First-principles data

Within PW91, monoclinic NiWO4 [P2/c, no. 13] (-1.5% biaxial strain in the (001) plane) is found to have a hole effective mass mh* harmonically averaged over directions of 2.231 mₑ and a highest spin magnetic moment among all atomic sites of 1.539 μB. Experiment gives NiWO4 (P2/c) an ordered moment of 2.25 μB (for Ni, by neutron diffraction, on a single crystal).

Within PBE, trigonal Ga5AlPAs5 [P3m1, no. 156] is found to have a cell parameter a of 4.021 Å, a cell length c of 19.88 Å, a theoretical density of 4.660 g/cm³, an average distance from each atom to its closest neighbor of 2.458 Å, a shortest As–X distance (X in the first shell) of 2.467 Å and a longest As bond length in the first coordination shell of 2.499 Å.